Computed values

Task: estimate the r²SCAN+rVV10 result for Sr$_{4}$BiNTe (Cmcm).
Answer: electrons per atom (filled shells, Te 5s) 1.8, band centre from the valence band top (filled shells, Te 5s) -11.39 eV, electrons per atom (filled shells, Te 5p) 5.3 and band centre from the valence band top (filled shells, Te 5p) -3.10 eV

Task: estimate the r2SCAN result for La$_{4}$Sn$_{2}$O (I4/mmm).
Answer: states at the Fermi level per eV per atom of its element (La 5d) 0.63, states at the Fermi level per eV per atom of its element (La 4f) 0.075, states at the Fermi level per eV per atom of its element (Sn 5s) 0.003, states at the Fermi level per eV per atom of its element (Sn 5p) 0.16 and states at the Fermi level per eV per atom of its element (O 2p) 0.014

Task: estimate the r2SCAN result for Sm$_{3}$Cu$_{4}$Ge$_{4}$ (Immm).
Answer: colour CIELAB (L*) 73, colour CIELAB (a*) 2, colour CIELAB (b*) -2 and colour CIELAB (C*) 3

Q: What does r2SCAN give for Mn$_{3}$FeRh$_{12}$ (P4/mmm)?
A: The electrons per atom (filled shells, Mn 3d) is 5.5, the band centre from the Fermi level (filled shells, Mn 3d) is -2.81 eV, the electrons per atom (filled shells, Fe 3d) is 6.4, the band centre from the Fermi level (filled shells, Fe 3d) is -3.60 eV, the electrons per atom (filled shells, Rh 4d) is 8.3 and the band centre from the Fermi level (filled shells, Rh 4d) is -2.82 eV.

Q: What does r2SCAN give for Ca$_{2}$LaMg$_{2}$ (Cmcm)?
A: The mean Bader charge (Ca) is 1.06 e, the mean Bader charge (La) is 0.08 e and the mean Bader charge (Mg) is -1.10 e.

Task: estimate the r2SCAN result for Sc$_{2}$Ni$_{2}$Sn (Immm).
Answer: absorption of a small sphere in water (400 to 700 nm) 16 μm²/μm³ and absorption of a small sphere in water (700 to 1350 nm) 6.2 μm²/μm³

Task: estimate the r2SCAN result for IrPd$_{5}$ (Cmmm).
Answer: magnetisation 0.18 T and spin polarisation at Fermi level -5 %

Task: estimate the r2SCAN result for TmAu$_{2}$ (I4/mmm).
Answer: states at the Fermi level 0.32 per eV per atom

Q: What does HSE06 give for Cs$_{3}$CaCr$_{2}$Br$_{9}$ (P$\bar{3}$m1)?
A: The computed least direct gap is 1.51 eV.

Task: estimate the r2SCAN result for Ba$_{2}$AuIn$_{3}$Al$_{4}$ (P$\bar{4}$m2).
Answer: unscreened plasma energy of free electrons 4.00 eV, least unscreened plasma energy over polarisations 2.47 eV, lowest plasmon 11.23 eV, plasmonic quality −ε1/ε2 at 633 nm 0.04, sunlight absorbed by an opaque piece 40 % and daylight through a 10 nm film 18 %

Task: estimate the r2SCAN result for AgAl$_{4}$ (Immm).
Answer: field gradient Vzz (Ag) -1.15 ×10²¹ V/m² and field gradient's asymmetry (Ag) 0.73

Measurements on PbO (P4/nmm) find a smallest direct gap of 2.84 eV (300 K, optical absorption) and a band gap of 1.9 eV (tetragonal, indirect).
Task: estimate the GW (G0W0 from r²SCAN) result for α-PbO (P4/nmm).
Answer: computed least direct gap 3.33 eV, quasiparticle weight at valence top 0.77, quasiparticle weight at conduction bottom 0.82, computed band gap with spin-orbit coupling 2.18 eV and computed least direct gap with spin-orbit coupling 3.34 eV